First-principles data

Mn2PtNi5 (Cmmm) by PET-OMat-S (machine-learned potential) => volume 11.9 Å3/atom
Li$_3$LaPAs (#156) by PBE => elastic stiffness c13 22.78 GPa, elastic stiffness c33 118.0 GPa, elastic stiffness c44 41.96 GPa, Poisson's ratio (Voigt–Reuss–Hill average) 0.195, longitudinal sound speed in the polycrystalline material 5.257 km/s, S-wave velocity of the polycrystalline material 3.236 km/s
Mn$_3$Co$_3$Ga$_2$ (#166), -1.2% biaxial strain in the (0001) plane by PBE (remark: doubtful) => theoretical E$_g$ 0.00 eV
SrBPF10 (P-62m) by PET-MAD-S 1.6 (machine-learned potential) => volume 13.1 Å3/atom
AgLiBeS$_2$ (#119) by LDA => volume 14.4 Å3/atom
Li2Al2Se3Te (C2) by mBJ => effective mass of electrons 0.39 m0
trigonal AlInGa2O6 (P-3m1, no. 164), +1.5% biaxial strain in the (10-10) plane, other dimensions held by r2SCAN (remark: doubtful: it includes the strain energy of another functional's geometry) => elastic strain energy 14.02 meV/atom
Rb$_3$TiF$_7$ (#127), +1% biaxial strain in the (001) plane by PBE => volume 19.1 Å3/atom [lab value: unstrained Rb3TiF7 (P4/mbm): volume 18.28 Å³/atom (diffraction)]